orthorhombic SnCs2Cl3I3 in Fmm2
functional: DFT-PBE
mean electron mass: 0.43 m_e

tetragonal ordered PbS0.8Se0.2 in I4/mmm
functional: vdW-DF-C09
remark: doubtful: it includes the strain energy of another functional's geometry
energy of formation: -0.7 eV/atom

orthorhombic platinum silicide in Pnma, (0 0 1) face, 8.9 Å film
functional: DFT-PBEsol
surface energy: 1.7 J/m2

trigonal MoSeTe in P-3m1, ultrathin sheet, 2 layers
functional: HSE06@PBE
calculated band gap: 1.5 eV

monoclinic BaPSe3 in P21/c
functional: DFT-PBE
volume: 30 Å³/atom
measured: volume 28.68 Å³/atom (diffraction)

trigonal NbTaHf2N4 in P3m1, Ta(Nb)^{×} center, 32-atom cell, from the pure elements
functional: PET-OMat-S (machine-learned potential)
defect formation energy: -0.1 eV

FeB-type titanium monosilicide in Pnma, (1 0 0) face, 9.7 Å film
functional: DFT-r2SCAN
surface energy: 2.5 J/m2

trigonal Ag4Zr3Ge2 in P31m, V(Ag)^{×} center (9-fold site), 27-atom cell, from the pure elements
functional: DFT-PBE
defect formation energy: 0.1 eV

rhombohedral Al3Co in R-3m, (11-20) face, 7.0 Å film
functional: DFT-r2SCAN
density of states within about 0.2 eV of the Fermi level: 0.509 states/eV per atom
spin polarisation near the Fermi level: -13.53 %
largest spin moment on one atom: 1.527 μB

Rb2Sn2O3 in R-3m
functional: DFT-PBE
lattice constant a: 6.242 Å
lattice constant c: 15.36 Å
measured: a = 6.086, c = 15.101 Å (diffraction)

rhombohedral In5PAs2Sb2 in R3m, (11-20) face, 4.5 Å film
functional: DFT (LDA)
ionization energy: 5.2 eV

B1 zirconium nitride, (1 1 0) face, 6.4 Å film
functional: DFT (LDA)
remark: doubtful: it includes the strain energy of another functional's geometry
surface energy: 3.1 J/m2

orthorhombic SnHgTi2 in Pmmm
functional: DFT-PBE
remark: doubtful: it includes the strain energy of another functional's geometry
energy of formation: -0.1 eV/atom

Ga2AlAsSb2 in Cm
functional: DFT-PBE
lattice constant a: 15.93 Å
lattice constant b: 4.283 Å
lattice constant c: 10.21 Å
density: 4.810 g/cm³
mean distance to the nearest neighbour: 2.578 Å
β of the conventional cell: 105.9 °

monoclinic ordered Ge0.5Si2.5N4 in Pm, Al(Si) center (site 1 of 5), 20% Al
functional: DFT-PBE
remark: doubtful: the moment doesn't fit the electron count, so bands are partly filled on this k-mesh
net spin moment of the cell: 0.596 μB
largest spin moment on one atom: 0.247 μB

tetragonal Zr2SrBaO6 in I-42m, N(O) center (site 1 of 2), 16.7% N
functional: AM05
net spin moment of the cell: 1 μB
largest spin moment on one atom: 0.667 μB

trigonal In3AsSb2 in P3m1, (11-20) face, 9.0 Å film
functional: DFT (LDA)
electron affinity: 4.0 eV

monoclinic SnCdNa2Se4 in C2/m, (0 1 0) face, 6.0 Å film
functional: DFT-PBEsol
surface energy: 0.4 J/m2

cubic niobium in Im-3m, V(Nb)^{×} center, 32-atom cell
functional: DFT-PBEsol
density of states within about 0.4 eV of the Fermi level: 1.234 states/eV per atom

monoclinic Sn2Si3C4Ge in Cm, N(C) center (site 4 of 4), 1 in 12
functional: DFT-r2SCAN
lattice constant a: 5.913 Å
lattice constant b: 3.414 Å
lattice constant c: 14.46 Å
mean distance from the doped site to its nearest neighbour: 1.819 Å
change in volume per atom: -0.232 %

orthorhombic silicon disulfide
functional: PET-MAD-S 1.6+D3(BJ) (machine-learned potential)
energy of formation: -0.8 eV/atom
measured: formation enthalpy -250.6 kJ/mol (298 K)

orthorhombic BiSrO2Cl in Cmcm, (1 0 0) face, 11.4 Å film
functional: PBE0
calculated smallest direct gap: 3.582 eV
measured: bulk BiSrO2Cl (Cmcm): band gap 3.5 eV (powder)

trigonal NiFe2 in P-3m1, (10-10) face, 14.0 Å film
functional: DFT-PBEsol
density of states within about 0.2 eV of the Fermi level: 1.146 states/eV per atom
spin polarisation near the Fermi level: -68.08 %
largest spin moment on one atom: 2.865 μB

TiTaAlC in P63mc, (11-20) surface, 7.7 Å film
functional: DFT-r2SCAN
calculated band gap: 0.0 eV